DFT results

Compound & Symmetry & System & Theory & Result & measured \\
\hline
Na3Li4Cu2Cl11 & P-1, #2 & compare: mixture & DFT-PBEsol & volume in PBEsol 21.28 Å³ per atom; formation energy in PBEsol -1.437 eV per atom; largest moment on an atom in PBEsol 0.47 μB & - \\
BaBiAlS4 & P21/c, #14 & compare: mixture & DFT-PBEsol & volume in PBEsol 25.04 Å³ per atom; formation energy in PBEsol -1.187 eV per atom & - \\
LiBiSe2 & P-3m1, #164 & compare: structure & DFT-PBEsol & volume in PBEsol 23.63 Å³ per atom; formation energy in PBEsol -0.708 eV per atom & - \\
rutile NbO2 & P42/mnm, #136 & compare: structure & DFT-PBEsol & volume in PBEsol 11.65 Å³ per atom; formation energy in PBEsol -2.589 eV per atom & formation enthalpy = -797 kJ/mol, or -2.75 eV/atom (rutile type); NbO2 (I41/a): volume = 11.59 Å³/atom (diffraction) \\
Y3Au3Sb4 & I-43d & compare: elements & DFT-PBEsol & volume in PBEsol 23.53 Å³ per atom; formation energy in PBEsol -0.885 eV per atom & volume = 23.66 Å³/atom (diffraction) \\
AuAsTe & P212121 & compare: mixture & DFT-PBEsol & volume in PBEsol 24.76 Å³ per atom; formation energy in PBEsol -0.012 eV per atom & - \\
BaTiO3 & Cmc21, #36 & compare: structure & DFT-PBEsol & volume in PBEsol 13.38 Å³ per atom; formation energy in PBEsol -3.183 eV per atom & BaTiO3 (P4mm): formation enthalpy = -1659.8 kJ/mol (298 K); BaTiO3 (R3m): volume = 12.84 Å³/atom (diffraction) \\